First-principles data

Cd3S2Te [Cm], Imm2 configuration; r2SCAN; calculated bandgap: 0.96 eV
WMo2Ru3 [P-6m2]; SevenNet-0 (machine-learned potential) (remark: without LO-TO splitting); top zone-centre optical mode: 208 cm^-1
Co6N [P-31m], ferromagnetically ordered; WC; density of states within about 0.2 eV of the Fermi energy: 1.205 states/eV per atom; spin polarisation in the vicinity of the Fermi level: -48.79 %; largest local magnetic moment (spin contribution): 1.343 μ_B
urea (CH4N2O) [P-421m]; GW (G₀W₀@HSE06); calculated lowest direct band-gap energy E_dir: 8.406 eV; vs measured: optical gap = 6.18 eV (optical data)
HfVSb [I4/mmm]; MS0; density of states within about 0.2 eV of the Fermi energy: 0.504 states/eV per atom
potassium hexafluorozirconate [P-62m]; PET-OMat-S (machine-learned potential); softest optical mode frequency at q = 0 (negative if unstable): 74.89 cm^-1
lanthanum yttrium oxide [P-6m2], (0001)-plane biaxial strain: -0.8%; LDA; atomic volume: 19.5 Å3/atom
Nb4MoSi3C8 [P3m1], +1.6% (0001) biaxial strain, out-of-plane dimension fixed; r2SCAN; ΔE vs. the undeformed cell: 8.739 meV atom⁻¹; average in-plane stress (tensile positive): 6.939 GPa
NaFeF6 [R-3]; vdW-DF-cx; orientationally averaged effective hole mass (harmonic average): 4.227 m0; largest local magnetic moment (spin contribution): 2.281 μ_B
ZrTa2Fe3 [P4/mmm], spins alternating (110) planes; r2SCAN; calculated bandgap: 0.00 eV
Al5Ni4 [I4/mmm]; r2SCAN; calculated bandgap: 0.00 eV
alpha-carbon monoxide, uniaxial strain ∥ [001]: -3.6%; r²SCAN+D3(BJ) (remark: doubtful: the cell may not be fully relaxed); ΔE vs. the undeformed cell: 0.772 meV atom⁻¹
BaBiSe2F [P4/nmm], +1% uniaxial strain along [110]; GW (G₀W₀@r²SCAN); calculated bandgap: 1.13 eV
CeGa [Cmcm]; PBEsol (remark: doubtful); density of states within about 0.2 eV of the Fermi energy: 3.905 states/eV per atom
FeCo2Al3 [I4/mmm], I4/mmm configuration, 67% heteroatomic pairs; LDA; polycrystalline longitudinal sound velocity: 7.804 km/s; transverse sound velocity vt of the polycrystalline aggregate: 4.623 km/s; ΘD (elastic): 686.5 K
1T-PtSe2 [P-3m1]; PBEsol; density ρ: 9.867 g/cm³; average nearest-neighbor distance ⟨dNN⟩: 2.516 Å; unit cell dimension a: 3.762 Å; c-axis length: 4.848 Å; average distance from the Pt site to its 6 nearest neighbors: 2.516 Å; vs measured: density = 9.53 g/cm³, a = 3.727 Å (1T bulk)
HgI2 [Cmc21]; r²SCAN+D3(BJ); density ρ: 6.235 g/cm³; c-axis length: 13.84 Å; vs measured: density = 6.09 g/cm³ (β, orthorhombic), a = 4.734, b = 7.408, c = 13.943 Å (diffraction, on the paper's own axes)
C2H9N11O8 [C2/c], at 2 GPa; DD-r²SCANH; calculated bandgap: 6.01 eV
V2Mn [P-3m1]; PBEsol; atomic volume: 11.9 Å3/atom
Am2O2BrCl [P4mm], +3% (100) biaxial strain, out-of-plane dimension fixed; r2SCAN; net magnetic moment μ: 2.00 μ_B/atom
bromine [P2_1/c]; rev-vdW-DF2 (remark: doubtful); unit cell dimension a: 4.134 Å; unit cell dimension b: 4.138 Å; interaxial angle β in the conventional cell: 117.5 deg
Y4CoCuS2 [Amm2], (001)-plane biaxial strain: +1.5%; WC; atomic volume: 20.8 Å3/atom
Ta2W4Mo [R-3m], uniaxial strain ∥ [0001]: +1.2%; EAM (force field); atomic volume: 16.5 Å3/atom
Mg2CdO3 [P2/m]; r2SCAN; median of the energy distribution of optical transitions: 9.800 eV
SiSSe [P21/c], +1% uniaxial strain along [001]; HSE06+D3; absorption edge at α = 10 μm⁻¹: 4.366 eV; reflectivity R(λ = 589 nm): 14.75 %; refractive index at 589 nm: 2.247; extinction coefficient k at 589 nm: 0.000; refractive index at 193 nm: 2.890; extinction coefficient k at 193 nm: 1.073
CaBi2O6 [P-31m]; WC; average electron effective mass: 0.29 m0
BaCuTe2 [P4/nmm], (001)-plane biaxial strain: -0.5%; HSE06; calculated bandgap: 0.00 eV
LuCuP2 [P4/nmm]; r2SCAN; ΔEf: -0.94 eV/atom
CeIr3 [R-3m], -1.6% uniaxial strain along [11-20]; PET-OMat-S (machine-learned potential); ΔE vs. the undeformed cell: 3.030 meV atom⁻¹; longitudinal stress in uniaxial tension (+) or compression (−): -3.389 GPa
MnPtCo2 [P4/mmm]; SevenNet-l3i5 (machine-learned potential); ΔEf: -0.11 eV/atom
Al2AgCu4 [R3m]; r2SCAN; density ρ: 7.339 g/cm³; average nearest-neighbor distance ⟨dNN⟩: 2.568 Å; unit cell dimension a: 2.726 Å; c-axis length: 43.86 Å; average distance from the Al site to its 12 nearest neighbors: 2.678 Å
PbHg3Te4 [R3m]; PBEsol; average electron effective mass: 0.08 m0